Crystal & Symmetry & Case & Theory & Remark & Net magnetic moment [μB/atom] & lab value \\
\hline
Zn2CrTe3 & Imm2, #44 & - & revPBE & - & 0.67 & - \\
SnIrO4 & Cmmm, #65 & (100) surface, 6.6 Å thick layer & PBE & - & 0.09 & - \\
IrCo2Pt & I-4m2 & - & PBEsol & doubtful & 0.89 & - \\
CuCo3 & Pm-3m, #221 & - & PBE & - & 1.31 & - \\
MnSO4 & Cmcm, #63 & - & LDA+U & - & 0.83 & - \\
NiYO3 & Pnma, #62 & - & RPBE & - & 0.19 & - \\
rutile MnF2 & - & - & WC & not the ground state & 1.67 & - \\
MnCoP & Pnma & (010) surface, 3.4 Å film & PBE & - & 1.13 & - \\
ZnMgO2 & - & film, in (001) orientation,, around 11 angstroms thick, outermost zinc swapped out for manganese & PBE & - & 0.49 & - \\
VTl2CS & P-6m2, #187 & (11-20) surface, 6.9 Å thick layer & PBEsol & - & 0.19 & - \\
CoFe2 & Fmmm, #69 & (100) surface, 7.0 Å thick layer & PBEsol & - & 2.36 & - \\
isoferroplatinum (FePt3) & - & - & PBEsol & not the ground state & 1.02 & Fe0.25Pt0.75 (alloy, Fm-3m): saturation moment per atom 0.94 μB (4.2 K, magnetization) \\
B2 CoTi & - & (110) surface, 10.5 Å thick layer & r2SCAN & doubtful & 0.23 & - \\
Mn2Sb & P4/nmm, #129 & - & PBEsol & not the ground state & 1.62 & net moment 0.58 μB/atom (roughly, on a bulk sample) \\
HfFe2O4 & Fd-3m, #227 & - & r2SCAN & - & 1.14 & - \\
Ni2FeMn & P4/mmm, #123 & - & LDA & - & 1.71 & - \\
ErCsSe4 & P4/nbm, #125 & - & PBEsol & not the ground state & 0.45 & - \\
CdI2-type FeI2 & - & 2D sheet, 2 layers thick & LDA & not the ground state & 1.33 & - \\
Heusler MnNi2Sb & Fm-3m & (110) surface, 4.2 Å film & LDA & - & 1.08 & - \\
cubic perovskite BaRuO3 & Pm-3m & - & HSE06 & doubtful & 0.43 & saturation moment per atom 0.16 μB (3C cubic perovskite) \\
Ni2CoFeB2 & Fmm2, #42 & (110) surface, 5.4 Å thick layer & LDA & - & 0.61 & - \\
CdCl2-type CoCl2 & - & 2D sheet, 3 layers thick & rev-vdW-DF2 & - & 1.00 & - \\
FeNi & - & film, in (110) orientation,, ≈9-Å-thick layer, film plane {100} in the underlying cubic frame, outermost Fe exchanged for Al & PW91 & - & 0.94 & - \\
CrMoSiGe & P21, #4 & - & PBEsol & - & 0.36 & - \\
Ni3Fe2 & Immm, #71 & - & PBEsol & - & 1.45 & Fe0.4Ni0.6 (alloy, Fm-3m): saturation moment per atom 1.45 μB \\
TaN & - & film, in (11-20) orientation,, around 7 angstroms thick, outermost tantalum swapped out for molybdenum & PBE & - & 0.00 & - \\
TiSi & - & film, in (001) orientation,, around 10 angstroms thick, outermost silicon swapped out for aluminum & PBE & - & 0.16 & - \\
SnVS2Se2 & C2/m, #12 & 2D sheet, 1 ML & vdW-DF2 & - & 0.16 & - \\
CrTiSb2 & P-3m1, #164 & - & r2SCAN & doubtful & 0.46 & - \\
Ta2C & - & (10-10) film, about 8 Å thick, with V for the outermost Ta & PBE & - & 0.36 & - \\
CoAl2 & P-3m1 & (11-20) surface, 6.9 Å film & PBEsol & - & 0.28 & - \\
Ru2CrSi & Fm-3m, #225 & - & PBE & not the ground state & 0.50 & - \\